Simulation summary

Calculations on a neutral Zn-on-Hf antisite defect in HfZnCu$_2$S$_4$ (I$\bar{4}$, no. 82) (calculated in a cell of 32 atoms) with DFT (PBEsol) yield a mean radial displacement of the defect's first coordination shell (positive outward) of -0.075 Å and a greatest distance moved by any host atom of 0.105 Å.
With DFT (PBE), we obtain for the (10-10) surface of wurtzite SiGe (P63mc) (13.6 Å film, hydrogen-capped) a computed bandgap of 0.72 eV. Experimentally, Si0.5Ge0.5 (alloy, amorphous) has an optical gap of 1.43 eV (film, hydrogenated a-Si,Ge:H, about 50 at.% Ge, magnetron sputtered, Tauc plot).
With PBE+D3, we obtain for K2PbPBr (Cmmm) (remark: doubtful: the k-mesh, or the interpolation on it, may be too coarse) a volume per atom of 35.7 Å³ per atom.
Calculations on a sheet of BN (P-6m2) (1 layer) with LDA (VWN) yield a computed bandgap of 4.57 eV. Experiment gives BN (P-6m2) an optical gap of 6.1 eV (film, 1 layer, 10 K, deep-UV reflectance and photoluminescence).
With DFT (PBE), we obtain for Ni substituting for Co in TiNbCo4 (F-43m) (1 in 16) (remark: doubtful: it includes the strain energy of another functional's geometry) a substitutional energy of -0.07 eV.
Calculations on a (10$\bar{1}$0)-oriented surface of PbPt (P6$_3$/mmc, no. 194) (7.5-Å-thick slab) with DFT (PBE) yield an electron work function of 3.96 eV.
With r2SCAN meta-GGA, we obtain for a Ge substitutional on As in AlIn$_2$P$_2$As (P3m1, no. 156) (1 of 4 replaced) (remark: doubtful: the moment doesn't fit the electron count, so bands are partly filled on this k-mesh) a M$_{tot}$ per cell of 0.556 μB and a largest local magnetic moment (spin contribution) of 0.106 μB.
With MACE-MPA-0 (machine-learned potential), we obtain for a neutral Hf monovacancy (site 2 of 2) in ordered Hf$_{0.75}$Zr$_{0.25}$O$_2$ (P$\bar{4}$m2, no. 115) (48 atoms per supercell, pure elements as reference) an energy of formation of 15.99 eV.